We ran HSE06 on rhombohedral CdO₃Sn (-2.4% axial strain in the [11̄00] direction) and found that its volume is 12.9 Å³ per atom. We ran HSE06 on orthorhombic GaMg₂N₄Sb [Pmn2₁] and found that its volume is 12.8 Å³ per atom. When Pd6CuAl2 [Fmmm] is calculated with MACE-MPA-0 (machine-learned potential), the volume is 14.6 Å³ per atom. When anti-CdI2-type OTi₂ is calculated with TM, the volume is 12.2 Å³ per atom. When 84R-CSi [R3m] is calculated with r²SCAN, the volume is 10.3 Å³ per atom. Experimentally, it has a volume of 10.34 Å³/atom (diffraction). We ran r2SCAN+D3(BJ) on HfPt2Se4Te2 [Cm] and found that its volume is 24.4 Å³ per atom. We ran PET-MAD-S 1.6+D3(BJ) (machine-learned potential) on monoclinic Cl₆MgSr₂ [C2/m] and found that its volume is 24.9 Å³ per atom. We ran PET-OMat-S (machine-learned potential) on rhombohedral Pb₇S₅Se₂ [R3̄m] and found that its volume is 27.9 Å³ per atom.